Computed values

| compound | symmetry | functional | remark | volume [Å³/atom] | experiment |
|---|---|---|---|---|---|
| Si5CGe4 | Imm2, #44 | GFN1-xTB (tight binding) | - | 20.1 | - |
| In2GaScN4 | I-4, #82 | PBE | - | 14.5 | - |
| Ti4Ni4SiGe3 | P-43m, #215 | MACE-MPA-0+D3(BJ) (machine-learned potential) | - | 14.4 | - |
| NiAg2 | Fmmm, #69 | MACE-MPA-0 (machine-learned potential) | - | 15.6 | - |
| Cs3OI | P63/mmc | PBE | - | 44.0 | - |
| zinc-blende GaSb | F-43m | PET-OMat-S+D3(BJ) (machine-learned potential) | - | 28.8 | - |
| MgCdCl4 | C2/m | MACE-MPA-0+D3(BJ) (machine-learned potential) | - | 23.2 | - |
| TiMoN2 | P-3m1, #164 | PBEsol | - | 9.6 | - |
| HgZnSe2 | P3m1 | PET-OMat-S (machine-learned potential) | - | 27.1 | - |
| rhenium | P6_3/mmc, #194 | SevenNet-0 (machine-learned potential) | - | 15.1 | - |
| MoPt2 | Immm, #71 | PET-OMAD-S (machine-learned potential) | - | 14.9 | volume = 15.06 Å³/atom (diffraction) |
| BaPbTi2O6 | Pmm2, #25 | SCAN | doubtful: it relaxed to a cell whose proportions differ from the given one's by over 8% | 12.8 | - |
| ordered ZnS0.8Te0.2 | I-4m2, #119 | Stillinger-Weber (force field) | - | 21.7 | - |
| TiSSe | P3m1, #156 | PBE+D3(BJ) | - | 19.3 | - |
| ordered RuTe1.25Se0.75 | R3, #146 | PBEsol | - | 20.0 | - |
| Zr3WRu2Si3 | Amm2, #38 | PET-MAD-S 1.6 (machine-learned potential) | - | 16.1 | - |